Task: estimate the DFT-PBEsol result for Co6ZrGe4Si2 (space group P-6m2, #187).
Answer: D(E) averaged from about 0.4 eV below to about 0.4 eV above E_F 0.698 states/eV per atom

Q: What does GW (G0W0 from PBE) give for Ag6AsPO8 (space group R3, #146)?
A: The calculated direct gap E_g,dir is 1.595 eV.

Task: estimate the HSE12+SOC result for BiSnAg (space group F-43m, #216) (remark: doubtful: the k-mesh, or the interpolation on it, may be too coarse).
Answer: D(E) averaged from about 0.4 eV below to about 0.4 eV above E_F 0.388 states/eV per atom

Task: estimate the DFT-HSE06 result for ZnMgTe2 (space group Pmn21, #31).
Answer: calculated direct gap E_g,dir 2.602 eV

Q: What does LDA+U give for 2H-copper(I) chromite (90° spiral magnetic order)?
A: The maximum spin magnetic moment on a single atom is 2.503 μB and the total energy with respect to the solution started from parallel spins is -0.082 meV per Cr atom.
Experiment gives CuCrO2 (R-3m) an ordered moment of 2.8 μB (single crystal, for Cr, 5 K, neutron diffraction).

Task: estimate the DFT-PBEsol result for Sr4PBiSe (space group I4mm, #107) (remark: doubtful: the gap is so narrow that the bands may be inverted).
Answer: conduction-band effective mass 0.06 m₀

Task: estimate the rSCAN result for Sn3S4Te2 (space group P3m1) (+2% biaxial strain in the (0001) plane).
Answer: D(E) averaged from about 0.2 eV below to about 0.2 eV above E_F 0.180 states/eV per atom

Task: estimate the MACE-MPA-0 (machine-learned potential) result for ZnFeSc4 (space group P4/mmm, #123).
Answer: softest optical mode frequency at q = 0 (negative if unstable) 72.15 cm^-1

Task: estimate the DFT-r2SCAN result for Al4CuCo3 (space group P4/mmm, #123) (+2.4% strain along [100], no Poisson relaxation).
Answer: D(E) averaged from about 0.2 eV below to about 0.2 eV above E_F 0.404 states/eV per atom and σ (uniaxial, tension positive) 6.644 GPa

Q: What does DFT-PBEsol give for Au8WNb (space group P4/m, #83)?
A: The D(E) averaged from about 0.2 eV below to about 0.2 eV above E_F is 0.987 states/eV per atom.

Task: estimate the DFT-HSE06 result for Hf2Ti2NbN5 (space group R-3m) (+2.4% biaxial strain in the (0001) plane).
Answer: mean atomic volume 10.8 Å³ per atom

Task: estimate the mBEEF result for PbSn2CdTe4 (space group Pmm2) (on the lattice of PbSn2ZnTe4).
Answer: calculated band gap 0.00 eV

Q: What does DFT-PBEsol give for NiAgAl4 (space group P3m1)?
A: The reflectivity at 589 nm is 72.98 %, the refractive index at 589 nm is 2.543, the extinction coefficient at 589 nm is 5.009, the refractive index at 193 nm is 0.614 and the extinction coefficient at 193 nm is 2.041.

Task: estimate the MS-PBEl result for Zn2GaIn (space group Pmma).
Answer: D(E) averaged from about 0.2 eV below to about 0.2 eV above E_F 0.330 states/eV per atom

Task: estimate the DFT-r2SCAN result for NiLiNaCsO2 (space group I-4m2, #119).
Answer: softest optical mode frequency at q = 0 (negative if unstable) -534.8 cm^-1

Task: estimate the HSE06+BSE result for krypton (space group Fm-3m, #225) (pressurized to 6 GPa).
Answer: exciton binding energy (lowest direct state) 0.849 eV, lowest dipole-allowed exciton energy 8.324 eV, strong-absorption onset (α = 10 μm⁻¹) 8.083 eV, reflectivity at 589 nm 7.133 %, refractive index at 589 nm 1.729 and refractive index at 193 nm 2.030
Measurements on Kr (fcc, Fm-3m) at ambient pressure find an exciton binding energy of 1.53 eV (Wannier series Rydberg, fitted for n >= 2). Measurements on Kr (solid, Fm-3m) at ambient pressure find a refractive index of 1.346 (at 546.1 nm, solid at the triple point).

Task: estimate the MVS result for AgReO4 (space group I41cd) (remark: doubtful: the result may have an error that comes from the set-up or the analysis).
Answer: conduction-band effective mass 6.16 m₀

Task: estimate the DFT-HSE06 result for PbInSb (space group P63mc, #186) (lattice fixed to that of InSnSb).
Answer: calculated band gap 0.00 eV

Task: estimate the PET-OMat-S (machine-learned potential) result for A15 SnTa3 (under uniaxial strain of +3% in the [111] direction).
Answer: energy relative to the unstrained structure 4.566 meV per atom and σ (uniaxial, tension positive) 2.908 GPa

Task: estimate the DFT-PBEsol result for Ni2CoSi4 (space group R-3m, #166).
Answer: bulk modulus B_0 178 GPa

Task: estimate the DFT-r2SCAN result for NiTa3Ge2Si2 (space group Pmm2, #25).
Answer: calculated density 10.79 g/cm^3, average nearest-neighbor distance 2.542 Å, a-axis length 3.158 Å, b lattice parameter 7.787 Å, lattice constant c 5.027 Å and Ta-site bond distance averaged over the first neighbor shell 2.834 Å

Q: What does PET-MAD-S 1.6 (machine-learned potential) give for SnInNi3S2 (space group R-3m, #166) (+0.75% equibiaxial strain in (0001))?
A: The energy relative to the unstrained structure is 0.772 meV per atom and the ⟨σ_∥⟩ (tension positive) is 1.011 GPa.

Task: estimate the DFT-HSE06 result for Zn3STe2 (space group C222, #21) (biaxially strained by -2.25% in the (001) plane, cell otherwise fixed).
Answer: calculated band gap 1.30 eV

Task: estimate the r²SCAN+rVV10 result for Zr5S6Te4 (space group P3m1, #156).
Answer: D(E) averaged from about 0.4 eV below to about 0.4 eV above E_F 0.259 states/eV per atom